Calculations on Y3Mg3IrCuAu (P-6, #174) with r2SCAN meta-GGA yield an electric field gradient Vzz at Ir of 26.7 ×10²¹ V/m², a ηQ(Ir) of 0.00, a magnitude of e²qQ/h at the Ir site of 527 MHz and a highest zero-field quadrupole resonance frequency of the Ir nuclei of 264 MHz. Calculations on Zr2N2S(0001) [P6_3/mmc] on a GeSb2Te4(0001) [R-3m] substrate with r²SCAN+rVV10 with HSE06 band edges (remark: this method missed its lab check) yield a conduction band lineup (Zr2N2S measured from GeSb2Te4) of 0.43 eV. With r²SCAN with HSE06 band edges, we obtain for a Mg-on-Sn antisite (Mg_{Sn}) in Mg6SnO8 (Fm-3m, #225) (in the growth that favours it most) (remark: further charges may be stable; The perfect crystal gains by a distortion that a defect or a carrier set off in another calculation, so it is probably unstable at 0 K, and these numbers are for the undistorted form) a ΔHf (EF = E_VBM + Eg/2) of 1.21 eV. Calculations on BaFeIrO6 (P312, #149) with r2SCAN meta-GGA yield a mean spins by Hirshfeld partitioning (Fe) of 3.33 μB. Calculations on YbRuIrSi2 (I-4m2, #119) with r2SCAN meta-GGA yield a magnitude of e²qQ/h at the Ir site of 280 MHz and a highest zero-field quadrupole resonance frequency of the Ir nuclei of 140 MHz. With r2SCAN meta-GGA, we obtain for SrAuF4 (I4/mcm, #140) a magnitude of e²qQ/h at the Au site of 31.8 MHz and a highest zero-field quadrupole resonance frequency of the Au nuclei of 16.5 MHz. With r2SCAN meta-GGA, we obtain for CaLa3O4Se3 (Amm2, #38) a T_lum (film thickness 10 nm) of 73 %. In experiments on LaOBr (P4/nmm), the band gap is 5.35 eV (powder, diffuse reflectance). With G0W0 from r²SCAN, plus r²SCAN's shift by spin-orbit coupling, we obtain for LaOBr (P4/nmm) (on the r2SCAN structure) a calculated Eg of 6.1 eV. Calculations on CoRhPt2 (P4/mmm, #123) with r²SCAN+SOC yield a MCA constant of -0.023 MJ/m³ and a magnetic anisotropy ΔE of -0.0082 meV per magnetic atom. Calculations on K3MoO3(PO4) (C2/m) (at 300 K) with r2SCAN meta-GGA yield a heat-capacity-weighted relative anharmonic linewidth (% of phonon frequency) of 5.1. With r²SCAN+rVV10, we obtain for Sb2TeSe2(0001) [R3m] grown on SrMoO4(101) [I4_1/a] an interface dipole of 0.32 eV. With r2SCAN meta-GGA, we obtain for BaPt3GeSi (Cmcm, #63) a ηQ(Ge) of 0.18. With r²SCAN with HSE06 band edges, we obtain for Bi on Hf's site in monoclinic HfO2 (P21/c) (remark: further charges may be stable) a FWHM at 300 K of the luminescence from electron capture by a centre of charge +1 of 0.67 eV. Calculations on ZrCo4Si2 (P4_2/mnm, #136) with r²SCAN+SOC yield a Zr orbital moment for magnetization along the c axis of 0.018 Bohr magnetons and a zirconium orbital moment m_orb for S ∥ a of 0.009 Bohr magnetons. With r2SCAN meta-GGA, we obtain for Sc3TiPt4 (I4/mmm, #139) an electric field gradient Vzz at Pt of 6.56 ×10²¹ V/m² and a ηQ(Pt) of 0.51. Calculations on Ba3AgSi2O8 (C2/m, #12) with r²SCAN shifted to the HSE06 gap yield an α_direct at λ = 589 nm of 22 per μm.